First-principles data

r²SCAN predicts that Al2ZnSc2 [P4/mbm, No. 127] has a unit cell dimension a of 6.569 Å and a unit cell dimension c of 4.410 Å. PET-OMat-S (machine-learned potential) gives Pt2K2RbCsTe4 [C2, No. 5] a v_t (polycrystal) of 1.191 km/s and a Debye temperature from elastic constants of 120.3 K. r²SCAN+SOC gives the (010) surface of PdAu6In2 [C2/m] (8.2 Å film) (remark: doubtful) a density of states within about 0.2 eV of the Fermi energy of 0.293 states/eV per atom. GGA-PBEsol gives a K substitutional on vanadium (K(V)) in tetragonal lanthanum vanadate (1 in every 6 substituted) a calculated max. energy gap near E_F of 2.417 eV and a calculated E_LUMO − E_HOMO of 0.000 eV. In the lab, LaVO4 (P21/c) shows an optical gap of 3.4 eV (roughly, from a Tauc plot that assumes an indirect gap, at room temperature, by diffuse reflectance, on a polycrystal). vdW-DF2 gives Bi6Se2S4Te3 [Cm, No. 8] (remark: doubtful: it includes the strain energy of another functional's geometry) an enthalpy of mixing ΔH_mix from the R3m end members Bi2Se2Te and Bi2S2Te of 4.310 meV/atom. r²SCAN gives neutral antisite Sc on the Ag sublattice (Sc(Ag)) (next to 11 Ag and 1 Sc) in Ag8Sc [I4/mmm, No. 139] (27-atom simulation cell, Ag-rich chemical potentials) a formation enthalpy of 0.05 eV. MVS predicts that a Si substitutional on P (Si(P)) (next to 3 Al and 1 In) in Al5InP6 [C222, No. 21] (1 in every 12 substituted) has a calculated max. energy gap near E_F of 1.457 eV and a calculated E_LUMO − E_HOMO of 0.000 eV. MACE-MPA-0 (machine-learned potential) predicts that strontium pyrotantalate (Sr2Ta2O7) [C2/m, No. 12] has a minimum optical phonon frequency ω_min at the Γ point (imaginary modes negative) of 80.79 cm-1.